TiAsTe [Immm, orthorhombic] by phonons alone in r²SCAN, at 300 K => electron mean free path λ at room temperature (r2SCAN) 21.9 nm
YbAg [Pm-3m] by the Hubbard-I limit (on PBEsol, with multiplets scaled to measurement) => Hubbard-I f-ion valence 2
CsUTaO6 [Pnma, orthorhombic], temperature: 300 by Boltzmann equation in r²SCAN => directionally averaged lattice contribution to the thermal conductivity at room temperature (DFT, r2SCAN) 1.36 W/mK, minimum over directions of the lattice thermal conductivity κl at room temperature from r2SCAN Boltzmann transport 1.32 W/mK, lattice thermal conductivity anisotropy ratio κ_max/κ_min at room temperature (BTE, r2SCAN) 1.06, mean relative phonon linewidth at room temperature (r2SCAN) 4.2 %, relative coherence contribution to the lattice thermal conductivity at room temperature (BTE, r2SCAN) 36 %
KTlF2 [R-3m, rhombohedral] by r2SCAN meta-GGA => highest Γ-point phonon frequency without LO–TO splitting 258 1/cm, wavenumber of the most intense Raman band in the 120–400 cm⁻¹ region 258 1/cm, Raman efficiency of the most intense line between 120 and 400 cm⁻¹ 31.6 10⁻⁹ per cm and steradian, total Raman scattering efficiency in the 120–400 cm⁻¹ range (excluding LO modes) 33.4 10⁻⁹ per cm and steradian, integrated intensity of the strongest Raman peak between 120 and 400 cm⁻¹ relative to the whole spectrum 95 %
Nb2PN [P63/mmc, hexagonal] by r2SCAN meta-GGA => total magnetic moment per atom 0.0 μB/atom
LiBaBr3 [Ama2, orthorhombic] by r2SCAN meta-GGA => volume per atom 30 Å^3/atom
Sr3Ti3O6(BO3)2 [P-62m], no spin by r2SCAN meta-GGA => enthalpy of formation -3.2 eV/atom
Rb2ThF6 [P-62m, hexagonal] by r²SCAN+rVV10 => lowest optical phonon frequency 56 1/cm, highest Γ-point phonon frequency including LO–TO splitting 447 1/cm, total width of the hyperbolic bands 171 1/cm
Cs3AuGe4 [Pmmn, orthorhombic], temperature: 300 by Boltzmann equation in r²SCAN => r2SCAN BTE lattice thermal conductivity at room temperature, averaged over x, y and z 0.40 W/mK
Na2CoNiGe2 [P-4m2, tetragonal] by r2SCAN meta-GGA => volume per atom 18 Å^3/atom
Sr3YSbTe3 [P4/mmm, tetragonal] by r²SCAN+rVV10 with independent particles and HSE06's gap, at long wavelengths => zero-frequency birefringence at the independent-particle level 0.315, zero-frequency IPA refractive index n(0) 2.87
MgHCl [P4/nmm, tetragonal] by rev-vdW-DF2 => density 2.36 g/cm³, energy relative to competing phases 115 meV atom⁻¹
TaO2(ClO2) [P2] by r²SCAN+rVV10 => lowest optical phonon frequency -131 1/cm, highest Γ-point phonon frequency including LO–TO splitting 905 1/cm
rock-salt YBi [Fm-3m] by phonons alone in r²SCAN, at 300 K => electron mean free path λ at room temperature (r2SCAN) 32.1 nm
Lu2AsBr2 [P-3m1, trigonal] by DFT (PBEsol) => phonon-limited temperature coefficient of resistivity α (300 K) 0.35 % per K
Bi2CdS4 [Fd-3m, cubic] by PBEsol, of the electrons alone, at long wavelengths => n 3.193, double refraction 0.000
K5AgBi2 [R-3m, rhombohedral] by HSE06 hybrid DFT => calculated min. direct gap 0.97 eV
GaTeBr3Cl4 [Cm, monoclinic] by r²SCAN+D4 => volume per atom 34 Å^3/atom
SrPt2Ga [R-3m, rhombohedral] by DFT (PBEsol) => volume per atom 22 Å^3/atom
hexagonal Li2O2 by r2SCAN meta-GGA => density 2.39 g/cm³, energy relative to competing phases -34 meV atom⁻¹, cohesive energy of the solid 3.74 eV/atom; vs experimental value: density 2.3 g/cm³
MoP [I41md] by r2SCAN meta-GGA => enthalpy of formation -0.7 eV/atom
ordered Hf0.75Zr0.25N [Pm-3m, cubic] by isotropic Eliashberg theory in PBEsol => superconducting Tc within the isotropic approximation to Eliashberg theory 6.8 K
Li2CN2 [I4/mmm, tetragonal] by r²SCAN, of the electrons alone, at long wavelengths => n 1.620, double refraction 0.414
Cs2LiBiF6 [Fm-3m] by HSE06, of the electrons alone, at long wavelengths => double refraction 0.000, n 1.561
PbPtO3 [Pnma, orthorhombic] by r2SCAN meta-GGA => calculated min. direct gap 1.26 eV
alpha-HgI2 [P42/nmc, tetragonal] by DD-RSH-CAM with spin-orbit coupling => calculated bandgap energy 2.4 eV; vs experimental value: band gap 2.13 eV (tetragonal, 300 K, direct)
Ba2HfS4 [I4/mmm] by r2SCAN meta-GGA => calculated min. direct gap 1.33 eV
Ca2H3Br [R-3m, rhombohedral] by DD-r²SCANH with spin-orbit coupling => bandgap difference (lowest direct − fundamental, DD-r2SCANH) 0.79 eV
NaHf2N3 [Immm, orthorhombic] by r2SCAN meta-GGA (remark: without LO-TO splitting) => top zone-centre optical mode 645 1/cm
Pb2O(SO4) [C2/m] by r²SCAN+rVV10 => enthalpy of formation -1.6 eV/atom; vs experimental value: formation enthalpy -1157.5 kJ/mol (298 K)
ThB2 [P6/mmm, hexagonal] by r2SCAN meta-GGA => total magnetic moment per atom 0.0 μB/atom
ThNI [P4/nmm] by HSE06 hybrid DFT => calculated min. direct gap 3.87 eV, density 7.57 g/cm³, energy relative to competing phases -367 meV atom⁻¹